First-principles data

| crystal | space group | case | method | remark | result | observed |
|---|---|---|---|---|---|---|
| Cd5Se4Te | I4/m | - | SevenNet-l3i5 (machine-learned potential) | - | formation energy from the elements -0.4 eV/atom | - |
| Hf2V3Pt | R-3m | +0.75% uniaxial strain along [0001] | PBEsol | - | DOS near E_F (about ±0.2 eV) 0.797 states/eV per atom; strain energy per atom 0.580 meV atom⁻¹; axial stress under uniaxial loading (tensile positive) 1.752 GPa | - |
| NaLi2Nb3O6 | Cm | - | PBEsol | - | harmonic mean of the directional hole effective masses 0.686 m0; modulus of rigidity (Hill average) 85.76 GPa; E_VRH 217.5 GPa; highest zone-center phonon frequency of the computed cell 635.8 cm-1; excess enthalpy over a mechanical mixture of R3m LiNbO2 and R3m NaNbO2 21.93 meV atom⁻¹; ν_VRH 0.268 | - |
| Nb3W | Pm-3n | - | revTPSS | - | calculated band-gap energy 0.0 eV | - |
| Cd3HgSb4As2P2 | Cm | - | rSCAN | doubtful: it includes the strain energy of another functional's geometry | formation energy from the elements 0.1 eV/atom | - |
| PbZnO2 | Pnma | at 8 GPa | B3LYP | - | calculated smallest direct gap 3.302 eV | - |
| TiSiO4 | I-4m2 | - | PBEsol | without LO-TO splitting | highest optical phonon frequency at Γ 793 cm-1 | - |
| TiSn3C4 | P3m1 | - | PET-MAD-S 1.6 (machine-learned potential) | - | atomic volume 15 Å³/atom | - |
| CaMg5Sb4 | P-3m1 | on the lattice of CaMg5As4 | HSE06 | - | calculated smallest direct gap 2.138 eV | - |
| BaPt2As2 | I4/mmm | - | r2SCAN | - | atomic volume 22 Å³/atom | - |
| Cs2SrPb2Se4 | C2/m | - | HSE06 | - | bulk modulus B 17 GPa | - |
| Ir3Zn | I4/mmm | - | r2SCAN-L | - | DOS near E_F (about ±0.2 eV) 0.578 states/eV per atom; mean carrier speed at the Fermi energy 4.480 10⁵ m/s | - |
| CdSnSe2 | C2/m | - | r2SCAN | - | unit-cell edge length a 5.849 Å; unit-cell edge length b 5.849 Å; c-axis length 5.844 Å; D_calc 6.464 g/cc; ⟨d_NN⟩ 2.922 Å; average bond length from Cd to its 6 closest atoms 2.923 Å | - |
| SC16 GaAs | - | +0.75% biaxial strain in the (111) plane | r2SCAN | - | atomic volume 21 Å³/atom | unstrained GaAs (F-43m): volume = 22.59 Å³/atom (diffraction) |
| AuPd3 | Pmm2 | - | PET-MAD-S 1.6 (machine-learned potential) | - | atomic volume 16 Å³/atom | - |
| Pb3SnS4 | C2/m | +1.5% biaxial strain in the (001) plane | SevenNet-l3i5 (machine-learned potential) | - | atomic volume 27 Å³/atom | - |